Calculated properties

crystal, space group, system, method, remark, result, observed
InGa3S4, P3m1, on the lattice of InGa3Se4, PBE+D3(BJ), -, mean nearest-neighbour (NN) spacing 2.454 Å; mean bond length between the S site and its 3 nearest neighbours 2.454 Å, -
Ru₂TiW, #123, -, GGA-PBE, -, atomic volume 15 Å³/atom, -
LaPbAlNbO6, P4/nmm, -, MACE-MPA-0 (machine-learned potential), -, enthalpy of formation -2.7 eV per atom, -
CdSnHg2Te4, Pmmm, -, PET-MAD-S 1.6 (machine-learned potential), -, atomic volume 29 Å³/atom, -
Hf₃Se₈V, -, "sheet, -0.8% in-plane biaxial strain", GGA-PBEsol, doubtful, mean nearest-neighbour (NN) spacing 2.567 Å; geometric thickness (center to center of the outermost atoms) 3.285 Å; minimum first-shell distance around V 2.519 Å; longest V bond length in the first coordination shell 2.519 Å, -
YGa2AlN4, Pm, -, GGA-PBEsol, -, electron effective mass 0.22 mₑ, -
rock-salt titanium monocarbide, #225, with the lattice vectors of TiN, WC, -, DOS within ~0.2 eV of E_F 0.146 states/eV per atom, -
B₆Mo₅, #65, under biaxial strain of +3% in the (010) plane, PET-OMat-S (machine-learned potential), -, E(ε) − E(0) 27.29 meV per atom; half-trace of the in-plane stress tensor (compression negative) 14.02 GPa, -
Ga4Al3As7, Cm, Cm order with 52% unlike pairs, MACE-MPA-0 (machine-learned potential), -, energy relative to the Cm ordering with 48% unlike pairs -0.237 meV per atom, -
AsBInP, #31, under biaxial strain of -1.6% in the (001) plane, GLLB-SC, -, calculated band gap E_g 0.7 eV, -
Cd2SeTe, R-3m, +2.4% uniaxial strain along [0001], LAK, -, DOS within ~0.2 eV of E_F 0.197 states/eV per atom; average Fermi velocity 4.585 10⁵ m/s, -
NaAuF₄ (sodium tetrafluoroaurate), #140, under biaxial strain of +1% in the (110) plane, GGA-PBEsol, doubtful, directional harmonic mean hole mass ⟨1/m_h*⟩⁻¹ 2.230 mₑ, -
InGaO3, Cm, -3% uniaxial strain along [010], PET-OMAD-S (machine-learned potential), -, atomic volume 12 Å³/atom, unstrained InGaO3 (P63/mmc): volume 11.42 Å³/atom (diffraction)
InNPSc, #156, -, r²SCAN, -, atomic volume 20 Å³/atom, -
cubic perovskite GeO₃Ti, -, -, LAK, -, lowest optical-branch frequency at the BZ center (negative for an imaginary mode) -249.5 cm^-1, -
Ba2SnMnO6, P4/mmm, -, SevenNet-l3i5 (machine-learned potential), not the ground state, VRH shear modulus G 84.47 GPa; aggregate Young's modulus Y (VRH) 207.7 GPa; elastic stiffness constant C11 246.0 GPa; elastic stiffness constant C12 64.36 GPa; elastic stiffness constant C13 74.06 GPa; elastic stiffness constant C33 234.6 GPa, -
MoPtSe₄, #156, -, GGA-PBEsol, doubtful: it includes the strain energy of another functional's geometry, enthalpy of formation -0.3 eV per atom, -
In2AgZn, Fm-3m, on the lattice of Mg2AgZn, RPBE, -, DOS within ~0.2 eV of E_F 0.415 states/eV per atom; average Fermi velocity 13.50 10⁵ m/s, -
CoFe₆Pt, #123, -, PW91, -, magnetization M 2.2 Bohr magnetons per atom, -
CuPt-ordered InGaAs2, R3m, -, PET-OMAD-S (machine-learned potential), -, enthalpy of formation -0.2 eV per atom, -
AgAsBr4, P2/m, at 1 GPa, GGA-PBE, -, atomic volume 29 Å³/atom, -
InScO3, C2/m, at 10 GPa, GGA-PBEsol, -, ε_s 17, -
P₇Pt₄Sb, #146, -, GGA-PBEsol, -, atomic volume 16 Å³/atom, -
Al₅AsN₄, #82, -, GGA-PBEsol, without LO-TO splitting, highest-frequency Γ mode without LO–TO splitting 664 cm^-1, -
GeNiRe, #216, -, GGA-PBEsol, -, DOS within ~0.2 eV of E_F 1.587 states/eV per atom; average Fermi velocity 1.498 10⁵ m/s; degree of spin polarisation around E_F -37.10 %; highest spin moment of any atom 0.699 μ_B, -
O₈PbSiZr₂, #82, -, r²SCAN, -, electron effective mass 0.93 mₑ, -
orthorhombic lanthanum yttrium oxide, -, -, GGA-PBE, -, ρ 5.922 g/cm3; mean nearest-neighbour (NN) spacing 2.286 Å; cell parameter a 6.105 Å; length of lattice vector b 8.586 Å; length of lattice vector c 5.901 Å; mean bond length between the Y site and its 6 nearest neighbours 2.277 Å, "a = 6.086, b = 8.511, c = 5.89 Å (powder, diffraction, on the paper's own axes)"
O₉Pb₃Ti₂Zr, #123, -, HSEsol, -, calculated smallest direct gap 2.918 eV, -
LiH, Fm-3m, +2% biaxial strain in the (001) plane, GGA-PBE, -, mean high-frequency relative permittivity 4.365; long-wavelength index of refraction (isotropic average) 2.089; signed birefringence (n_ε − n_ω) -0.044, "unstrained LiH (Fm-3m): electronic permittivity 3.6 (low temperature), refractive index 1.9847 (at 589.2 nm, 298 K, prism refraction)"
In₃O₆Y, #146, -, HSE06@PBE, -, calculated smallest direct gap 3.537 eV, -
Al₂BN₅Sc₂, #160, -, PET-MAD-S 1.6 (machine-learned potential), -, enthalpy of formation -1.3 eV per atom, -
L12 Fe₃Ge, -, -, r²SCAN, -, magnetization M 2.0 Bohr magnetons per atom, saturation moment per atom 1.65 μB (cubic)